Simulation summary

compound & space group & system & method & remark & result & observed \\
\hline
MgHg$_{3}$Te$_{4}$ & No. 115 & - & PBEsol & - & density 6.875 g/cc; mean nearest-neighbour distance 2.809 Å; cell parameter a 4.608 Å; lattice parameter c 12.93 Å; mean bond length between the Hg site and its 4 nearest neighbours 2.823 Å & - \\
Nb$_{4}$W$_{2}$Mo$_{3}$ & No. 164 & - & PBEsol & - & volume 16.3 Å3/atom & - \\
Hf₂ZnSnO₆ & R3 & - & TM & - & directional harmonic mean hole mass ⟨1/m$_{h}$*⟩⁻¹ 1.150 m_e & - \\
Ni$_{3}$PdPt$_{4}$Pb$_{4}$ & No. 107 & biaxial ε$_{∥}$ = -3%, (100) plane & PBEsol & - & volume 17.0 Å3/atom & - \\
Sn$_{3}$Sb$_{6}$Te$_{11}$Se & No. 8 & - & HSE06 & - & theoretical band-gap energy 0.52 eV & - \\
CaSrCrSnO6 & F-43m & - & r2SCAN & - & net magnetic moment μ 0.20 μB per atom & - \\
NbCr$_{2}$Rh$_{3}$ & No. 51 & - & PBE & - & cell parameter a 13.27 Å; lattice constant b 2.759 Å; lattice parameter c 4.704 Å & - \\
Li$_{4}$LuSc$_{3}$Te$_{8}$ & No. 12 & - & r2SCAN & - & volume 26.2 Å3/atom & - \\
Sb2RuFeO6 & Cm & - & BLYP & - & net magnetic moment μ 0.55 μB per atom & - \\
NbPtS3Se & P3m1 & - & rVV10 & - & D(E) averaged from about 0.2 eV below to about 0.2 eV above E$_{F}$ 0.428 states/eV per atom & - \\
Cs2La2TeSe3 & P3m1 & +1% biaxial strain in the (11-20) plane & HSE06 & - & strain along the (11$\bar{2}$0) plane normal -0.662 % & - \\
La$_{3}$NbO$_{7}$ & No. 63 & - & HSE06 & - & theoretical band-gap energy 4.47 eV & La3NbO7 (phase not stated): band gap = 3.9 eV (powder) \\
InYGa & No. 189 & - & mBEEF & - & theoretical band-gap energy 0.00 eV & - \\
GaAl3SbAs3 & P3m1 & +2.4% biaxial strain in the (0001) plane, other dimensions held & SCAN0 & - & theoretical band-gap energy 1.29 eV & - \\
Fe$_{2}$Au$_{6}$Ni & No. 12 & - & PBEsol & - & formation energy from the elements 0.10 eV per atom & - \\
TlLaIn$_{2}$Cl$_{6}$ & No. 146 & - & MACE-MPA-0 (machine-learned potential) & - & volume 38.0 Å3/atom & - \\
monoclinic ZrO2 & P21/c & -4.5% uniaxial strain along [001] & r2SCAN & doubtful & electron band mass 1.63 m_e & - \\
Pt$_{5}$NiPdSi$_{2}$ & No. 119 & biaxial ε$_{∥}$ = +0.5%, (001) plane & r2SCAN & - & D(E) averaged from about 0.2 eV below to about 0.2 eV above E$_{F}$ 0.637 states/eV per atom; strain-induced change in total energy 0.572 meV/atom; average in-plane stress (σ$_{xx}$ + σ$_{yy}$)/2 (tensile > 0) 1.023 GPa & - \\
C$_{8}$H$_{8}$N$_{2}$O$_{2}$ & No. 15 & - & rVV10 & doubtful & directional harmonic mean hole mass ⟨1/m$_{h}$*⟩⁻¹ 3.830 m_e & - \\
Ba2GaSb2 & Cmc21 & - & r2SCAN & - & formation energy from the elements -0.94 eV per atom & - \\
CaEu$_{2}$Al$_{6}$Ge$_{6}$ & No. 162 & biaxial ε$_{∥}$ = -3%, (0001) plane & PBEsol & - & net magnetic moment μ 0.92 μB per atom & - \\
Mg2CdHgTe4 & I-4 & +1.5% biaxial strain in the (001) plane & GLLB-SC & - & directional harmonic mean hole mass ⟨1/m$_{h}$*⟩⁻¹ 0.376 m_e & - \\
Cs2SnCl6 & I4/mmm & started as P4/mnc & r2SCAN & - & volume 31.8 Å3/atom & Cs2SnCl6 (Fm-3m): volume = 30.97 Å³/atom (diffraction) \\
Ca4Co3Ir3Pb2 & R-3m & - & SevenNet-0 (machine-learned potential) & - & volume 19.3 Å3/atom & - \\
N & P-1 & -1.5% uniaxial strain along [010] & LDA & - & theoretical band-gap energy 6.42 eV & N2 (Pa-3): optical gap = 8.5 eV (film, 6 K, VUV absorption) \\
CuZn$_{5}$O$_{6}$ & No. 156 & - & HSE06 & - & net magnetic moment μ 0.08 μB per atom & - \\
MgCdB$_{4}$ & No. 51 & - & PET-MAD-S 1.6 (machine-learned potential) & - & volume 10.2 Å3/atom & - \\
GaAl4N2P3 & R3m & - & mBJ & - & theoretical band-gap energy 0.57 eV & - \\
CO$_{2}$ (carbon dioxide) & No. 136 & external pressure of 8 GPa & LAK & doubtful & directional harmonic mean hole mass ⟨1/m$_{h}$*⟩⁻¹ 1.912 m_e & - \\
Co$_{3}$AgRu$_{3}$ & No. 107 & - & PBEsol & - & density 11.08 g/cc; mean nearest-neighbour distance 2.505 Å; cell parameter a 2.624 Å; lattice parameter c 25.59 Å; mean bond length between the Ru site and its 12 nearest neighbours 2.649 Å & - \\
MgHg$_{4}$S$_{4}$Te & No. 119 & - & WC & - & theoretical band-gap energy 0.00 eV & - \\
CuAlSe$_{2}$ (copper aluminum diselenide) & No. 194 & - & HSE06 & - & density 4.697 g/cc; mean nearest-neighbour distance 2.340 Å; cell parameter a 3.743 Å; lattice parameter c 14.48 Å; mean bond length between the Se site and its 4 nearest neighbours 2.479 Å & CuAlSe2 (chalcopyrite, I-42d): density = 4.7 g/cm³ \\